Calculated properties

When Ti4NbN5 (space group I4/mmm, no. 139) is calculated with MACE-MPA-0 (machine-learned potential), the bulk modulus is 256 GPa.
When Sn6Te5Se (space group C2/m, no. 12) is calculated with BLYP (remark: doubtful: it includes the strain energy of another functional's geometry), the formation energy is -0.2 eV per atom.
We ran HSEsol on Na2ThP2 (space group P-3m1, no. 164) and found that its elastic constant C33 is 63.65 GPa, its elastic constant C44 is 31.97 GPa, its Poisson's ratio (Hill average) is 0.232, its longitudinal speed of sound in a polycrystal is 4.531 km/s, its transverse speed of sound in a polycrystal is 2.677 km/s and its elastic Debye temperature is 306.1 K.
We ran M05-2X on GaBN2 (space group P-4m2, no. 115) and found that its theoretical smallest direct gap is 7.828 eV.
We ran DFT-LDA on In4N2AsSb (space group Pmm2, no. 25) and found that its density of states within about 0.2 eV of the Fermi level is 0.230 states/eV per atom.
When LiYbMn2P2 (space group P-3m1, no. 164) is calculated with DFT (PBEsol) (remark: not the ground state; doubtful), the formation energy is -0.8 eV per atom.
When ordered Ga0.5Al0.5P (space group Cm, no. 8) is calculated with MACE-MPA-0 (machine-learned potential), the volume is 21 Å³ per atom.
We ran HSE06 hybrid DFT on Hf5SSe4Te5 (space group P3m1) and found that its density of states within about 0.4 eV of the Fermi level is 0.171 states/eV per atom.
When Ta2CrOs (space group P4/mmm, no. 123) is calculated with PET-OMat-S (machine-learned potential), the lowest optical phonon at the zone centre (negative if imaginary) is 106.3 cm⁻¹.
When Pt2GaSn (space group Fdd2) is calculated with DFT (PBEsol), the bulk modulus is 142 GPa.
We ran HSE06 hybrid DFT on Be4CdSe5 (space group P3m1, no. 156) and found that its mean electron effective mass is 0.49 electron masses.
When Ru5CoNi (space group R3m, no. 160) is calculated with TM (remark: doubtful: it includes the strain energy of another functional's geometry), the formation energy is 0.2 eV per atom.
When CoSi2 (space group Pnnm, no. 58) is calculated with DFT-LDA (remark: doubtful: it includes the strain energy of another functional's geometry), the energy relative to the I4/mcm structure is 165.9 meV/atom.
We ran DFT (PBEsol) on IrTl2BiO8 (space group Cmmm) (remark: doubtful) and found that its volume is 14 Å³ per atom.
We ran rev-vdW-DF2 on ordered In0.6Al0.4As0.2Sb0.8 (space group Imm2, no. 44) (in the unit cell of In3Ga2AsSb4) (remark: doubtful: the gap is so narrow that the bands may be crossed or inverted) and found that its theoretical band gap is 0.0 eV.
When a sheet of GeBiSbTe4 is calculated with HSE06 hybrid DFT (remark: doubtful), the electron affinity is 4.8 eV.
When MgZr2ScRu2 (space group P4/mmm, no. 123) is calculated with vdW-DF, the density of states within about 0.4 eV of the Fermi level is 0.644 states/eV per atom.
When As2Se3 (space group P-3m1, no. 164) is calculated with MACE-MPA-0+D3(BJ) (machine-learned potential), the volume is 23 Å³ per atom. Experimentally, As2Se3 (P21/c) has a volume of 25.93 Å³/atom (diffraction).
When ordered Sc2Si1.5Ge0.5O7 (space group R-3m, no. 166) is calculated with DFT-LDA, the theoretical band gap is 3.6 eV.
We ran r2SCAN meta-GGA on fergusonite LuTaO4 (space group C2/c, no. 15) ((100)-plane biaxial strain: -1%) (remark: doubtful) and found that its mean electron effective mass is 1.62 electron masses.
When CGeSi3 (space group C2/m, no. 12) is calculated with MACE-MPA-0 (machine-learned potential), the volume is 16 Å³ per atom.
We ran HSE06 hybrid DFT on C11b NbSi2 (sheared by +6.75% between the [100] and [001] axes) and found that its density of states within about 0.2 eV of the Fermi level is 0.246 states/eV per atom and its mean Fermi velocity is 8.474 10⁵ m/s.
When ordered NaNbSe0.5S2.5 (space group Cm, no. 8) is calculated with DFT (PBEsol), the density of states within about 0.2 eV of the Fermi level is 0.171 states/eV per atom.
We ran PBEsol+DMFT on Li3RhH6 (space group C2/m, no. 12) and found that its largest lasting moment of a d shell in the paramagnet is 0.000 μB and its largest instantaneous moment of a d shell is 1.052 μB.
When Sc3RhGaAl2SnGe (space group Imm2) is calculated with PET-MAD-S 1.6 (machine-learned potential), the bulk modulus is 92 GPa.
We ran r2SCAN meta-GGA on ordered CaSn0.5Si0.5P2 (space group I-4, no. 82) and found that its volume is 24 Å³ per atom.
We ran PET-OMat-S (machine-learned potential) on Cs2RbTaS2Se2 (space group P2) and found that its volume is 39 Å³ per atom.
We ran HSE06 hybrid DFT on LiZrIrSn (space group F-43m, no. 216) and found that its bulk modulus is 156 GPa.
When LuZrInAl (space group P4mm) is calculated with PET-OMAD-S (machine-learned potential), the elastic constant C44 is 65.05 GPa, the Poisson's ratio (Hill average) is 0.271, the longitudinal speed of sound in a polycrystal is 4.212 km/s, the transverse speed of sound in a polycrystal is 2.361 km/s and the elastic Debye temperature is 282.8 K.
When SrGaF5 (space group Immm, no. 71) is calculated with PET-MAD-S 1.6 (machine-learned potential) (remark: without LO-TO splitting), the highest zone-center phonon frequency is 575 cm⁻¹.
When Mg2Sc2Ti (space group I4/mmm, no. 139) is calculated with DFT (PBEsol) (remark: without LO-TO splitting), the highest zone-center phonon frequency is 252 cm⁻¹.
When Hf4BP3 (space group Pm-3m) (at 6 GPa) is calculated with PBEsol+SOC, the density of states within about 0.2 eV of the Fermi level is 0.359 states/eV per atom.